We ran r²SCAN on SrCdO2 (No. 166) and found that its total magnetic moment per atom is 0.00 Bohr magnetons per atom. We ran r²SCAN+U+rVV10 on Fe2PdCl8 (No. 12) and found that its density ρ is 2.91 g/cm^3 and its energy relative to competing phases is 75 meV atom⁻¹. We ran PBE on KFe2N2 (No. 139) and found that its mean atomic volume is 13.1 A^3/atom. We ran r²SCAN on VFe2Co3H3 (No. 157) and found that its theoretical band gap is 0.00 eV. When Ra2NiPoO6 (Fm-3m) is calculated with r²SCAN+U, the mean atomic volume is 14.8 A^3/atom. We ran r²SCAN on La5Ge3C (No. 193) and found that its density ρ is 6.23 g/cm^3, its energy relative to competing phases is 91 meV atom⁻¹, its cohesive energy per atom is 5.05 eV per atom and its density of states at the Fermi energy is 0.96 per eV per atom. When RbIO3 (rubidium iodate) (No. 160) is calculated with r²SCAN+rVV10, the density ρ is 4.80 g/cm^3, the energy relative to competing phases is -122 meV atom⁻¹ and the cohesive energy per atom is 3.23 eV per atom. Measurements on RbIO3 (R3m) find a density of 4.56 g/cm³. When LiFeI4 (I-4) is calculated with r²SCAN+rVV10, the total magnetic moment per atom is 0.00 Bohr magnetons per atom. We ran r²SCAN+rVV10 on KAcTe2 (R-3m) and found that its density ρ is 5.31 g/cm^3, its energy relative to competing phases is -107 meV atom⁻¹ and its cohesive energy per atom is 4.20 eV per atom. When SrTiO3 (strontium titanate) (No. 167) is calculated with an optimally tuned hybrid (PBE-based), the tuned SR EXX fraction is 22.4 % and the ⟨r²⟩ − ⟨r⟩² of the Wannier function used for tuning is 1.25 Å². We ran r²SCAN on K4Cu3O6 (Cm) and found that its mean atomic volume is 17.0 A^3/atom. We ran r²SCAN+rVV10 on MnCl2·H2O (No. 62) (remark: the magnetic order is undecided) and found that its largest atom-resolved magnetic moment is 4.13 μB, its magnetisation μ_0M is 0.00 T and its energy change from FM to the most stable non-FM ordering is -1 meV per magnetic atom. When KCrSnS4 (No. 11) is calculated with r²SCAN+rVV10, the density ρ is 3.31 g/cm^3, the energy relative to competing phases is -41 meV atom⁻¹ and the cohesive energy per atom is 3.95 eV per atom. In the lab, KCrSnS4 (trigonal) shows a density of 3.06 g/cm³ (115 K, calculated from X-ray cell). We ran r²SCAN on TiCoBi (No. 216) and found that its total magnetic moment per atom is 0.00 Bohr magnetons per atom. We ran r²SCAN on Li3SbS3 (lithium thioantimonite) (No. 161) and found that its shear modulus is 20.1 GPa and its Young modulus is 50 GPa. We ran r²SCAN+U+rVV10 on FeGeF8 (No. 31) and found that its largest atom-resolved magnetic moment is 3.19 μB, its magnetisation μ_0M is 0.00 T and its energy change from FM to the most stable non-FM ordering is -106 meV per magnetic atom. When Be4ReN5 (No. 9) is calculated with DD-r²SCANH with spin-orbit coupling, the theoretical band gap is 2.64 eV. We ran PBE on ErB3O6 (No. 146) and found that its E_form is -2.65 eV per atom. When RbCdBr3 (rubidium cadmium bromide) (No. 127) is calculated with r²SCAN, the mean atomic volume is 32.6 A^3/atom. When Cs3VSe4 (No. 62) is calculated with r²SCAN+rVV10, the density ρ is 4.30 g/cm^3, the energy relative to competing phases is -71 meV atom⁻¹ and the cohesive energy per atom is 3.59 eV per atom. We ran r²SCAN on Zn3CrS4 (P-43m) (remark: the magnetic order is undecided) and found that its total magnetic moment per atom is 0.50 Bohr magnetons per atom. When UOF (No. 129) is calculated with r²SCAN, the total magnetic moment per atom is 0.00 Bohr magnetons per atom. When CaFeF5 (No. 15) is calculated with r²SCAN+U, the average potential for lithium uptake down to 1.5 V is 2.85 V, the Li storage capacity down to 1.5 V is 421 mAh/g and the volume expansion on discharge to 1.5 V vs. Li metal is -2 %. We ran r²SCAN+U on NaNiF3 (sodium nickel fluoride) (No. 161) and found that its mean atomic volume is 11.6 A^3/atom. Experiment gives NaNiF3 (Pnma) a volume of 11.42 Å³/atom (diffraction).